{"formula": "BaTl₂Te₂", "sg": "R3̄m, #166", "xc": "r2SCAN+rVV10", "enthalpy of formation [eV atom⁻¹]": -1.03}
{"formula": "HgCu₄Sm", "sg": "F4̄3m, #216", "xc": "r²SCAN", "enthalpy of formation [eV atom⁻¹]": -0.24}
{"formula": "Ir₇Fe", "sg": "Fm3̄m, #225", "xc": "r²SCAN", "enthalpy of formation [eV atom⁻¹]": -0.07}
{"formula": "Ru₆NiTa₅", "sg": "Immm, #71", "xc": "r²SCAN", "enthalpy of formation [eV atom⁻¹]": -0.36}
{"formula": "V₂TiO₄", "sg": "Fd3̄m, #227", "xc": "r2SCAN+U", "enthalpy of formation [eV atom⁻¹]": -2.69}
{"formula": "BaSCl", "sg": "Immm, #71", "xc": "r2SCAN+rVV10", "enthalpy of formation [eV atom⁻¹]": -2.32}
{"formula": "UNa₂O₄", "sg": "Pccn, #56", "xc": "r2SCANh", "enthalpy of formation [eV atom⁻¹]": -2.82, "observed": "formation enthalpy -1880 kJ/mol, or -2.79 eV per atom (at 298 K, by solution calorimetry)"}
{"formula": "Ga₁₀NiLa₂", "sg": "I4/mmm, #139", "xc": "r²SCAN", "enthalpy of formation [eV atom⁻¹]": -0.54}
{"formula": "skutterudite-type NiSb₃", "xc": "r²SCAN", "enthalpy of formation [eV atom⁻¹]": -0.13}
{"formula": "AlNaK₂P₂", "sg": "Ibam, #72", "xc": "r²SCAN", "enthalpy of formation [eV atom⁻¹]": -0.71}
{"formula": "LiSi₂N₃", "sg": "Cmc2₁, #36", "xc": "r²SCAN", "enthalpy of formation [eV atom⁻¹]": -1.32}
{"formula": "Hg₂PI", "sg": "Pmma, #51", "xc": "HSE06+D3", "enthalpy of formation [eV atom⁻¹]": -0.16}